First-principles data

With GGA-PBE, we obtain for InGaAl8As10 (space group Cm) (-1% biaxial strain in the (100) plane) a lattice parameter a of 21.32 Å, a length of lattice vector b of 4.053 Å, a c of 11.42 Å, a mass density of 4.014 g/cm^3, an average nearest-neighbor distance of 2.476 Å and a minimum first-shell coordination distance d_min of As of 2.452 Å.

With GGA-PBE, we obtain for ordered Mg0.25Cd0.75S (space group Amm2) a lattice parameter a of 4.157 Å, a length of lattice vector b of 8.305 Å, a c of 11.73 Å, a mass density of 4.018 g/cm^3 and an average nearest-neighbor distance of 2.517 Å.

Calculations on FeNi2Pb2 (space group Pnma) with GGA-PBE yield a lattice parameter a of 7.356 Å, a length of lattice vector b of 5.337 Å and a c of 8.728 Å.

With GGA-PBE, we obtain for CoNiGe2 (space group Pmc21) (+1% biaxial strain in the (100) plane) a lattice parameter a of 3.373 Å, a length of lattice vector b of 6.003 Å, a c of 5.352 Å, a mass density of 8.056 g/cm^3, an average nearest-neighbor distance of 2.347 Å and a minimum first-shell coordination distance d_min of Ni of 2.354 Å.

Calculations on BaTe3 (space group P-421m) with GGA-PBEsol yield a lattice parameter a of 7.881 Å, a c of 4.245 Å, a mass density of 6.553 g/cm^3 and an average nearest-neighbor distance of 3.121 Å. As measured, it has a = 7.915, c = 4.43 Å.

With r²SCAN, we obtain for MgCo2O4 (space group Pmmn) a lattice parameter a of 5.551 Å, a length of lattice vector b of 9.930 Å, a c of 4.812 Å, a mass density of 5.163 g/cm^3, an average nearest-neighbor distance of 1.909 Å and a minimum first-shell coordination distance d_min of Mg of 2.033 Å.

Calculations on Ga2Al5P2As5 (space group R3m) with GGA-PBE yield a lattice parameter a of 4.011 Å, a c of 68.74 Å, a mass density of 3.698 g/cm^3 and an average nearest-neighbor distance of 2.441 Å.

With GGA-PBE, we obtain for HfTi2Ni3Sn3 (space group Imm2) (+1.6% uniaxial strain along [001]) a lattice parameter a of 4.232 Å, a length of lattice vector b of 12.69 Å, a c of 6.110 Å, a mass density of 8.163 g/cm^3, an average nearest-neighbor distance of 2.577 Å and a minimum first-shell coordination distance d_min of Ni of 2.559 Å.

Calculations on KBiZr2O6 (space group Pmm2) (at 7.5 GPa) with GGA-PBEsol yield a lattice parameter a of 4.021 Å, a length of lattice vector b of 8.201 Å, a c of 4.127 Å, a mass density of 6.423 g/cm^3, an average nearest-neighbor distance of 2.118 Å and an average distance from the Zr site to its 6 nearest neighbors of 2.066 Å.

With LDA, we obtain for ScGaN2 (space group Cm) a lattice parameter a of 11.32 Å, a length of lattice vector b of 3.354 Å, a c of 7.685 Å, a mass density of 4.906 g/cm^3, an average nearest-neighbor distance of 1.967 Å and a cell angle beta (conventional cell) of 96.90 deg.

With GGA-PBEsol, we obtain for ordered Hf0.25Ti0.75Si (space group Pmmm) (+0.5% biaxial strain in the (010) plane) a lattice parameter a of 3.679 Å, a length of lattice vector b of 4.242 Å, a c of 7.646 Å, a mass density of 6.045 g/cm^3, an average nearest-neighbor distance of 2.634 Å and a minimum first-shell coordination distance d_min of Hf of 2.702 Å.

Calculations on Ir2GaSb (space group P-6m2) with GGA-PBE yield a lattice parameter a of 3.903 Å, a c of 5.565 Å, a mass density of 13.03 g/cm^3, an average nearest-neighbor distance of 2.633 Å, a minimum first-shell coordination distance d_min of Sb of 2.679 Å and a distance from Sb to its farthest first-shell neighbor of 2.679 Å.

With GGA-PBEsol, we obtain for CdSiAs2 (space group R3m) (-1.2% biaxial strain in the (0001) plane) a lattice parameter a of 4.048 Å, a c of 20.39 Å, a mass density of 4.998 g/cm^3, an average nearest-neighbor distance of 2.401 Å, a minimum first-shell coordination distance d_min of As of 2.283 Å and a distance from As to its farthest first-shell neighbor of 2.640 Å. Experimentally, unstrained CdSiAs2 (chalcopyrite, I-42d) has a density of 5.117 g/cm³ (X-ray).

Calculations on CaCu5 (space group P6/mmm) with r²SCAN yield a lattice parameter a of 5.075 Å, a c of 3.987 Å, a mass density of 6.680 g/cm^3 and an average nearest-neighbor distance of 2.550 Å. In experiments on it, a = 5.09 Å (hP6).

Calculations on TaRhCo2 (space group P4/mmm) with GGA-PBEsol yield a lattice parameter a of 3.704 Å, a c of 3.648 Å, a mass density of 13.33 g/cm^3 and an average nearest-neighbor distance of 2.599 Å.

With GGA-PBEsol, we obtain for In2GaAlSe6 (space group R3) (+2.25% uniaxial strain along [0001]) a lattice parameter a of 6.617 Å, a c of 18.46 Å, a mass density of 5.695 g/cm^3, an average nearest-neighbor distance of 2.579 Å, a minimum first-shell coordination distance d_min of Ga of 2.564 Å and a distance from Ga to its farthest first-shell neighbor of 2.629 Å.

With r²SCAN, we obtain for PdPtNi2Si4 (space group Pm) (+4.5% uniaxial strain along [010]) a lattice parameter a of 5.301 Å, a length of lattice vector b of 3.597 Å, a c of 5.731 Å, a mass density of 8.073 g/cm^3, an average nearest-neighbor distance of 2.351 Å and a minimum first-shell coordination distance d_min of Si of 2.339 Å.

With rev-vdW-DF2, we obtain for Ge2SiC (space group P-6m2) (at 4 GPa) a lattice parameter a of 3.754 Å, a c of 5.536 Å, a mass density of 4.556 g/cm^3, an average nearest-neighbor distance of 2.167 Å, a minimum first-shell coordination distance d_min of Ge of 2.167 Å and a distance from Ge to its farthest first-shell neighbor of 2.167 Å.

With GGA-PBE, we obtain for WPdSi (space group Pnma) (+2% biaxial strain in the (001) plane) a lattice parameter a of 6.650 Å, a length of lattice vector b of 3.712 Å, a c of 7.319 Å, a mass density of 11.70 g/cm^3, an average nearest-neighbor distance of 2.433 Å and a minimum first-shell coordination distance d_min of W of 2.601 Å.

Calculations on rhombohedral AgBiSe2 (space group R-3m) (-1.5% uniaxial strain along [0001]) with GGA-PBE yield a lattice parameter a of 4.219 Å, a c of 19.57 Å, a mass density of 7.843 g/cm^3, an average nearest-neighbor distance of 2.906 Å, a minimum first-shell coordination distance d_min of Ag of 2.881 Å and a distance from Ag to its farthest first-shell neighbor of 2.881 Å. In the lab, unstrained AgBiSe2 (P-3m1) shows a density of 7.95 g/cm³ (300 K, X-ray density). In the lab, unstrained AgBiSe2 (R-3m) shows a = 4.165, c = 19.793 Å (diffraction).

With GGA-PBEsol, we obtain for Li4Ag2ZnGe (space group R3m) (+0.75% uniaxial strain along [0001]) a lattice parameter a of 4.367 Å, a c of 21.57 Å, a mass density of 5.333 g/cm^3, an average nearest-neighbor distance of 2.656 Å, a minimum first-shell coordination distance d_min of Ge of 2.666 Å and a distance from Ge to its farthest first-shell neighbor of 2.699 Å.

Calculations on TaMo5N6 (space group C2/m) (at 4 GPa) with GGA-PBEsol yield a lattice parameter a of 12.34 Å, a length of lattice vector b of 2.834 Å, a c of 7.495 Å, a mass density of 10.47 g/cm^3, an average nearest-neighbor distance of 2.149 Å and a minimum first-shell coordination distance d_min of Ta of 2.159 Å.

With GGA-PBEsol, we obtain for Al4Hf3C6 (space group R-3m) a lattice parameter a of 3.301 Å, a c of 48.65 Å, a mass density of 7.762 g/cm^3, an average nearest-neighbor distance of 2.109 Å, a minimum first-shell coordination distance d_min of Al of 1.934 Å and a distance from Al to its farthest first-shell neighbor of 2.183 Å.

With r²SCAN, we obtain for SnCdSe2 (space group P4/mmm) (+1.2% uniaxial strain along [001]) a lattice parameter a of 4.129 Å, a c of 5.910 Å, a mass density of 6.414 g/cm^3, an average nearest-neighbor distance of 2.919 Å, a minimum first-shell coordination distance d_min of Se of 2.919 Å and a distance from Se to its farthest first-shell neighbor of 2.955 Å.